DFT results

1. TaTcIrAl (space group P4_2/mmc): DFT (r2SCAN) lattice parameter a 4.355 Å, c lattice constant 6.277 Å, mass density 13.90 g/cm^3, average nearest-neighbor distance 2.684 Å
2. SrNiPdSi (space group P-6m2): DFT (r2SCAN) lattice parameter a 4.143 Å, c lattice constant 10.67 Å, mass density 5.881 g/cm^3, average nearest-neighbor distance 2.597 Å
3. RuO4 (space group C2/c), +0.75% uniaxial strain along [100]: r2SCAN+D3(BJ) lattice parameter a 9.212 Å, unit-cell edge length b 4.302 Å, c lattice constant 8.266 Å, mass density 3.750 g/cm^3, average nearest-neighbor distance 1.688 Å, shortest Ru–X distance (X in the first shell) 1.688 Å; vs measured: unstrained RuO4 (monoclinic, C2/c): density = 3.29 g/cm³ (298 K)
4. MgY2Ni4Si3 (space group P-4m2), +1.5% biaxial strain in the (110) plane: DFT (r2SCAN) lattice parameter a 3.992 Å, c lattice constant 9.795 Å, mass density 5.546 g/cm^3, average nearest-neighbor distance 2.467 Å, shortest Mg–X distance (X in the first shell) 2.445 Å, longest Mg–neighbour distance in the first coordination sphere 2.445 Å
5. Hf2MoCo6Al3 (space group P4/mmm), +3.6% biaxial strain in the (001) plane: DFT (PBEsol) lattice parameter a 3.092 Å, c lattice constant 16.86 Å, mass density 9.145 g/cm^3, average nearest-neighbor distance 2.586 Å, shortest Mo–X distance (X in the first shell) 2.578 Å, longest Mo–neighbour distance in the first coordination sphere 3.092 Å
6. ZnCdMnNbO6 (space group P1), no spin: DFT (r2SCAN) lattice parameter a 5.232 Å, unit-cell edge length b 5.232 Å, c lattice constant 5.411 Å, mass density 6.577 g/cm^3, average nearest-neighbor distance 1.962 Å
7. DyPo (space group R-3m): DFT (PBEsol) lattice parameter a 4.460 Å, c lattice constant 11.14 Å, mass density 9.640 g/cm^3, average nearest-neighbor distance 3.175 Å, shortest Dy–X distance (X in the first shell) 3.175 Å, longest Dy–neighbour distance in the first coordination sphere 3.175 Å
8. V4CoNi3Si4 (space group Pmm2), at 2 GPa: DFT (r2SCAN) lattice parameter a 3.791 Å, unit-cell edge length b 3.795 Å, c lattice constant 11.04 Å, mass density 5.763 g/cm^3, average nearest-neighbor distance 2.303 Å, shortest V–X distance (X in the first shell) 2.282 Å
9. Cd2SnO3 (space group P-3m1): DFT (r2SCAN) lattice parameter a 3.416 Å, c lattice constant 8.450 Å, mass density 7.612 g/cm^3, average nearest-neighbor distance 2.402 Å
10. Sr3Ge2O7 (space group I4/mmm): hybrid DFT (HSE06) lattice parameter a 3.821 Å, c lattice constant 19.93 Å, mass density 5.935 g/cm^3, average nearest-neighbor distance 2.066 Å
11. lithium thioantimonite (Li3SbS3) (space group R-3): DFT (r2SCAN) lattice parameter a 7.110 Å, c lattice constant 20.07 Å, mass density 2.708 g/cm^3, average nearest-neighbor distance 2.465 Å, shortest S–X distance (X in the first shell) 2.458 Å, longest S–neighbour distance in the first coordination sphere 2.507 Å
12. beta-Cr2N (space group P-31m), +3% uniaxial strain along [1-100]: DFT (r2SCAN) lattice parameter a 4.868 Å, c lattice constant 4.314 Å, mass density 6.750 g/cm^3, average nearest-neighbor distance 1.918 Å, shortest Cr–X distance (X in the first shell) 1.907 Å, longest Cr–neighbour distance in the first coordination sphere 1.956 Å; vs measured: unstrained Cr2N (P-31m): a = 4.75, c = 4.43 Å; unstrained Cr2N (hexagonal, P-31m): density = 6.51 g/cm³ (theoretical density)
13. ordered Sn0.2Ge0.8Se (space group Immm), -1% uniaxial strain along [001]: DFT (r2SCAN) lattice parameter a 4.040 Å, unit-cell edge length b 5.712 Å, c lattice constant 20.02 Å, mass density 5.781 g/cm^3, average nearest-neighbor distance 2.789 Å, shortest Se–X distance (X in the first shell) 2.764 Å
14. Al3B4N6As (space group R3m): DFT (r2SCAN) lattice parameter a 2.929 Å, c lattice constant 50.73 Å, mass density 3.743 g/cm^3, average nearest-neighbor distance 1.659 Å, shortest As–X distance (X in the first shell) 1.937 Å
15. Fe2Pd3Pt3 (space group Fmmm): DFT (r2SCAN) lattice parameter a 7.673 Å, unit-cell edge length b 7.763 Å, c lattice constant 7.795 Å, mass density 14.54 g/cm^3, average nearest-neighbor distance 2.729 Å
16. trisodium hexafluoroaluminate (Na3AlF6) (space group I4/mmm): hybrid DFT (HSE06) lattice parameter a 6.132 Å, c lattice constant 7.727 Å, mass density 2.400 g/cm^3, average nearest-neighbor distance 1.930 Å, shortest Na–X distance (X in the first shell) 2.045 Å, longest Na–neighbour distance in the first coordination sphere 2.310 Å; vs measured: Na3AlF6 (cryolite, monoclinic, P21/c): density = 2.97 g/cm³ (specific gravity)
17. TiO2(B) (space group C2/m): hybrid DFT (HSE06) lattice parameter a 12.16 Å, unit-cell edge length b 3.725 Å, c lattice constant 6.537 Å, mass density 3.746 g/cm^3, average nearest-neighbor distance 1.845 Å, β (conventional cell) 107.0 °; vs measured: a = 12.179, b = 3.741, c = 6.525 Å (powder, diffraction, on the paper's own axes), density = 3.73 g/cm³ (TiO2(B), monoclinic)
18. ZrCd2 (space group I4_1/amd), -0.75% biaxial strain in the (001) plane: DFT (r2SCAN) lattice parameter a 4.339 Å, c lattice constant 27.07 Å, mass density 8.236 g/cm^3, average nearest-neighbor distance 3.069 Å, shortest Cd–X distance (X in the first shell) 3.068 Å, longest Cd–neighbour distance in the first coordination sphere 3.150 Å
19. C16H10ZnN4O2 (space group P-1), at 4 GPa: HSE06+D3 lattice parameter a 3.491 Å, unit-cell edge length b 8.222 Å, c lattice constant 10.18 Å, mass density 2.096 g/cm^3, average nearest-neighbor distance 1.194 Å, shortest O–X distance (X in the first shell) 1.289 Å
20. Ba2Ca2Sb2Se (space group I4/mmm): hybrid DFT (HSE06) lattice parameter a 5.367 Å, c lattice constant 18.08 Å, mass density 4.320 g/cm^3, average nearest-neighbor distance 3.071 Å
21. W4MoN5 (space group P-6m2), -1.5% biaxial strain in the (11-20) plane: DFT (r2SCAN) lattice parameter a 2.834 Å, c lattice constant 14.25 Å, mass density 14.91 g/cm^3, average nearest-neighbor distance 2.156 Å, shortest N–X distance (X in the first shell) 2.131 Å, longest N–neighbour distance in the first coordination sphere 2.215 Å
22. Mg3CdHf4Pt6 (space group Pm): DFT (r2SCAN) lattice parameter a 7.796 Å, unit-cell edge length b 4.534 Å, c lattice constant 7.862 Å, mass density 13.14 g/cm^3, average nearest-neighbor distance 2.716 Å, β (conventional cell) 109.7 °
23. ZrNbFe3Co (space group R3m): DFT (PBEsol) lattice parameter a 4.741 Å, c lattice constant 11.96 Å, mass density 8.784 g/cm^3, average nearest-neighbor distance 2.514 Å
24. Ti2NbTe4 (space group C2/m), +0.75% biaxial strain in the (001) plane: DFT (PBEsol) lattice parameter a 14.38 Å, unit-cell edge length b 3.685 Å, c lattice constant 6.945 Å, mass density 7.139 g/cm^3, average nearest-neighbor distance 2.744 Å, shortest Nb–X distance (X in the first shell) 2.756 Å